Simulation summary

WCoNi2Si8 (P4mm) was studied in DFT-PBE, where its density equals 5.855 g/cm³, its mean distance to the nearest neighbour equals 2.339 Å, its lattice constant a equals 3.683 Å, its lattice constant c equals 12.23 Å and its mean distance from the W site to its 8 nearest neighbours equals 2.613 Å.
Bi4NO4Br (C2/m) (-4.5% [010] uniaxial strain) was studied in DFT-PBE, where its volume equals 19.5 Å³/atom.
kieserite-type H2CoSeO5 was studied in DFT-PBE (remark: doubtful), where its hole mass (harmonic mean over directions) equals 4.580 m_e.
Within MACE-MPA-0 (machine-learned potential), GeBi2Te4 (I-4m2) is found to have a volume of 33.9 Å³/atom. Experiment gives GeBi2Te4 (R-3m) a volume of 29.61 Å³/atom (diffraction).
Within DFT-PBEsol, Mg5ZnO6 (C2/m) is found to have a volume of 9.4 Å³/atom.
Within AM05, VSiC2 (P3m1) (using the WSiC2 cell parameters) is found to have a density of states within about 0.2 eV of the Fermi level of 0.322 states/eV per atom.
Within DFT (LDA), Pb6C5Ge (P3m1) (remark: doubtful: it includes the strain energy of another functional's geometry) is found to have an energy of formation of 1.38 eV/atom.
Within DFT (r2SCAN), B27 TiSi is found to have a density of states within about 0.4 eV of the Fermi level of 0.358 states/eV per atom.